Calculated properties

Q: What does revPBE give for ordered Sn0.125Si0.875C [No. 156]?
A: The hole eff. mass (directional harmonic avg.) is 0.602 mₑ.

Task: estimate the DFT-PBE result for GaAlP2 [P3m1] (+2.4% biaxial strain in the (11-20) plane).
Answer: hole eff. mass (directional harmonic avg.) 0.281 mₑ, strain-induced change in total energy 12.32 meV/atom and mean biaxial stress (tension positive) 3.926 GPa

Q: What does DFT-PBE give for hexagonal LiZnSb [P63mc]?
A: The electron band mass is 0.12 mₑ.

Task: estimate the HSE06@PBE result for YLuO3 [P3m1] (+2% biaxial strain in the (11-20) plane).
Answer: computed energy gap 5.7 eV

Q: What does PET-MAD-S 1.6 (machine-learned potential) give for Hf3ZrCN3 [Pmm2] (-3% biaxial strain in the (001) plane)?
A: The volume is 12 Å3/atom.

Q: What does PBE+D3 give for Zn3As2 [Pn-3m]?
A: The average DOS within approximately ±0.2 eV of the Fermi level is 0.188 states/eV per atom.

Task: estimate the PET-MAD-S 1.6 (machine-learned potential) result for ordered In0.5Ga0.5As0.5Sb0.5 [No. 25].
Answer: volume 29 Å3/atom

Task: estimate the SevenNet-0 (machine-learned potential) result for Hg3SSeTe [No. 156].
Answer: bulk modulus K 39 GPa

Q: What does rigid-ion Morse (force field) give for SnTiSr2O6 [No. 225] (uniaxial [110] strain of +2%)?
A: The strain-induced change in total energy is 3.695 meV/atom and the uniaxial stress σ (positive in tension) is 4.608 GPa.

Q: What does DFT-PBEsol give for cubic Laves phase Pt2Na (pressure: 2.5 GPa)?
A: The cell length a is 7.439 Å, the density is 13.33 g/cm3, the average nearest-neighbor distance is 2.781 Å and the mean bond length between the Pt site and its 6 nearest neighbours is 2.630 Å.
When Pt2Na (C15 Cu2Mg type, Fd-3m) at ambient pressure is measured, a = 7.48 Å.

Task: estimate the DFT-PBEsol result for CsFe2SiAs [I4mm] (spins alternating (110) planes).
Answer: magnetization M 0.0 μB per atom

Q: What does PET-MAD-S 1.6+D3(BJ) (machine-learned potential) give for ordered BaZr0.5Ti0.5O3 [No. 38]?
A: The volume is 14 Å3/atom.

Task: estimate the DFT-PBE result for VMnO4 [No. 14] (biaxial ε_∥ = +2.4%, (010) plane).
Answer: average DOS within approximately ±0.4 eV of the Fermi level 0.336 states/eV per atom, DOS spin polarization near E_F 68.86 %, highest spin magnetic moment among all atomic sites 2.767 Bohr magnetons, strain-induced change in total energy 10.69 meV/atom and mean biaxial stress (tension positive) 7.331 GPa

Task: estimate the DFT-PBE result for β-Si3N4 [P63/m] (at 1.5 GPa).
Answer: volume 11 Å3/atom
In the lab, Si3N4 (P63/m) at ambient pressure shows a volume of 10.39 Å³/atom (200 K, diffraction).

Q: What does DFT-PBE give for ordered Mg0.5Zn0.5Si0.5Ge0.5O3 [No. 146] (biaxial ε_∥ = -1.5%, (0001) plane)?
A: The strain-induced change in total energy is 6.596 meV/atom and the mean biaxial stress (tension positive) is -7.412 GPa.

Task: estimate the non-SCC DFTB (tight binding) result for alpha-quartz SiO2 [No. 154] (uniaxial [11-20] strain of -1%).
Answer: volume 12 Å3/atom
In experiments on unstrained SiO2 (P3221), the volume is 12.56 Å³/atom (diffraction).

Task: estimate the PET-MAD-S 1.6 (machine-learned potential) result for ordered AlAs0.5P0.5 [No. 11].
Answer: Debye temperature from elastic wave velocities 425.2 K

Task: estimate the PBE+U result for Sn4Co3MgO12 [No. 204].
Answer: magnetization M 0.1 μB per atom

Q: What does rSCAN give for ZrWAlC [P-3m1] (P3m1 order with 0% unlike pairs)?
A: The average DOS within approximately ±0.4 eV of the Fermi level is 0.351 states/eV per atom.

Q: What does DFT-PBE give for NbZr2Al3N6 [P3m1]?
A: The density is 5.976 g/cm3, the average nearest-neighbor distance is 2.121 Å, the cell length a is 3.043 Å, the lattice parameter c is 15.26 Å and the average distance from the Al site to the atoms in its nearest-neighbour shell is 2.093 Å.

Q: What does DFT-PBE give for Nb2CSi [R-3m] (at 15 GPa)?
A: The relative volume change is -6.678 %.

Task: estimate the DFT (LDA) result for HgCsSb [No. 194].
Answer: bulk modulus K 27 GPa

Task: estimate the DFT-PBE result for NbInCGe [No. 160].
Answer: average DOS within approximately ±0.2 eV of the Fermi level 0.456 states/eV per atom and average Fermi velocity 5.531 10⁵ m/s

Q: What does DFT-r2SCAN give for ordered W0.5Mo0.5Se0.5TeS0.5 [No. 156]?
A: The hole eff. mass (directional harmonic avg.) is 0.995 mₑ.

Task: estimate the DFT (LDA) result for InTe [No. 12].
Answer: Voigt–Reuss–Hill shear modulus 14.50 GPa, Young's modulus E in the Hill approximation 37.28 GPa, relative total energy (R3m phase taken as zero) 9.77 meV/atom and ν_VRH 0.286

Q: What does MACE-MPA-0 (machine-learned potential) give for CrYO3 [No. 62] ([100], [001] shear strain component = +3.6%) (remark: not the ground state)?
A: The strain-induced change in total energy is 4.558 meV/atom and the σ_shear is 3.529 GPa.

Q: What does MACE-MPA-0 (machine-learned potential) give for ZrHf4N5 [I4/m]?
A: The volume is 12 Å3/atom.

Q: What does RPBE give for ordered In0.75Al0.25P [No. 47]?
A: The average DOS within approximately ±0.2 eV of the Fermi level is 0.334 states/eV per atom.

Task: estimate the PBE+D3(BJ) result for WMo3S4Se4 [Cm].
Answer: cell length a 25.51 Å, cell parameter along the b axis 3.216 Å, lattice parameter c 5.560 Å, density 6.812 g/cm3, average nearest-neighbor distance 2.440 Å and conventional unit-cell parameter β 101.8 °

Q: What does DFT-PBE give for ZnNiLa2Sb4 [No. 115] (pressure: 4 GPa)?
A: The volume is 24 Å3/atom.

Task: estimate the DFT-HSE06 result for a sheet of TiSnS2Se2.
Answer: computed energy gap 0.0 eV

Task: estimate the DFT-PBEsol result for WVO4 [No. 65] (keeping the NbWO4 lattice).
Answer: magnetization M 0.3 μB per atom